When TlBi₂CuS₄ (Cm) is calculated with r2SCAN, the volume is 25.2 Å3/atom.

We ran HSE06 on Li₂CdCl₄ (R3̄m) and found that its calculated Eg^dir is 4.14 eV.

When La₂IrSn (I4/mmm) is calculated with r2SCAN+rVV10, the ρ_calc is 9.39 g/cm³, the energy above the convex hull of competing phases is 306 meV atom⁻¹, the cohesive energy per atom is 5.44 eV/atom and the Fermi-level density of states is 0.75 per eV per atom.

When the (0001) facet of Cd₅O₂(OH)₆ (R3̄m) is calculated with r2SCAN+rVV10, the surface formation energy is 0.76 J/m^2.

When interstitial H in Ni2Si (Pnma) is calculated with r2SCAN, the binding energy of a single interstitial H atom is -0.97 eV, the volume change on inserting one H atom is 2.5 Å³ and the change in total magnetization of the cell upon insertion of one H atom is 0.00 Bohr magnetons.

We ran PBE on Pd grown at 400 K and 0.001 ML/s on Pd(100) under a strain of +2% and found that its activation energy for terrace diffusion is 0.750 eV.

We ran r2SCAN+rVV10 on LiYTe₂ (I4₁/amd) and found that its volume is 28.7 Å3/atom.

We ran r2SCAN+rVV10 on AuHg (P3̄m1) and found that its enthalpy of formation is 0.08 eV/atom.

When RbScO₂ (R3̄m) is calculated with r2SCAN, the volume is 14.6 Å3/atom. Experimentally, RbScO2 (P63/mmc) has a volume of 14.63 Å³/atom (diffraction).

We ran r2SCAN on Ca2La2SnO7 (P21) and found that its net magnetization is 0.00 μB/atom.

When CdTa(BF₄)F₆ (P2₁/c) is calculated with a hybrid's calculation of manganese's light (HSE06 ΔSCF on r2SCAN+U's structure, scaled to measurement), the Mn²⁺ photoluminescence (PL) energy is 2.57 eV.

We ran r2SCAN+rVV10 on the (010) surface of BaBi2 (Cmcm) and found that its surface formation energy is 0.69 J/m^2.

We ran r2SCAN+rVV10 on GdSbO₂Br₂ (P4mm) and found that its ρ_calc is 6.65 g/cm³, its energy above the convex hull of competing phases is 24 meV atom⁻¹ and its cohesive energy per atom is 4.79 eV/atom.

When Si: the Si(001) surface with 1 As, 1 P, 1 Si and 2 H added, structure ffdbc8 is calculated with r2SCAN, the energy relative to the starting structure is -1.11 eV.

When YTaON₂ (Cc) is calculated with HSE06, the calculated energy gap is 3.26 eV. When YTaON2 (alloy, Pnma) is measured, the band gap is 2.1 eV (diffuse reflectance).

When Al2O3: α-Al2O3 with 1 C and 2 H added, structure 7a425d is calculated with our DFT code (PBEsol), the energy relative to the starting structure is -6.99 eV.

We ran r2SCAN on ThIr2 (Fd-3m) and found that its net magnetization is 0.00 μB/atom.

When the (100) facet of half-Heusler YPtSb (another cut) is calculated with r2SCAN (remark: may be polar), the surface formation energy is 1.27 J/m^2.

When BaAl₂O(BO₃)₂ (R32) is calculated with r2SCAN+rVV10, the m*_DOS,e is 0.55 m₀, the electron effective mass in the lightest direction is 0.53 m₀, the m*e along the heaviest axis is 0.56 m₀, the energy of the next band above the CBM at the same k-point, relative to the CBM is 1.75 eV, the density of states effective mass of holes mdh is 16.54 m₀ and the minimum eigenvalue of the hole effective-mass tensor is 3.73 m₀.

We ran VASP (PBEsol) on CdTe, doped with 10^17 cm⁻³ Sb and 10^17.5 cm⁻³ S, grown at 900 °C with anion share 0.5 and found that its log₁₀ of the free-hole density nh in cm⁻³ is 17.46, its log₁₀ of the concentration of compensating charges in cm⁻³ is 15.07 and its dopant supersaturation is -0.467 eV.

When RaTaAsO₅ (Pnma) is calculated with r2SCAN, the enthalpy of formation is -2.60 eV/atom.

When boron-doped silicon with a dopant concentration of 10^18 cm⁻³, grown at 720 °C under a hydrogen partial pressure of 10^0 bar is calculated with VASP (PBEsol with hybrid band edges), the log₁₀ of the free-hole density nh in cm⁻³ is 17.95, the log₁₀ of the concentration of compensating charges in cm⁻³ is 12.91, the base-10 logarithm of the equilibrium solubility in cm⁻³ is 18.83 and the dopant supersaturation is -0.276 eV.

When the Si–NH–Si(O) dimer capped with NC– (left) and –Cl (right) at a strain of −1% is calculated with Quantum ESPRESSO (PBE, equivalent core), the N 1s XPS peak shift is -1.22 eV and the left-atom Si 2p core level shift is 1.36 eV.

We ran VASP (PBEsol with hybrid band edges) on CuI doped to 10^15.1 cm⁻³ with lithium and grown at 300 °C with the anion chemical potential a fraction 1 of the way from the anion-poor to the anion-rich limit and found that its log₁₀ of the free-hole density nh in cm⁻³ is 19.34, its log₁₀ of the concentration of compensating charges in cm⁻³ is 17.39, its base-10 logarithm of the equilibrium solubility in cm⁻³ is 21.36 and its dopant supersaturation is -0.712 eV.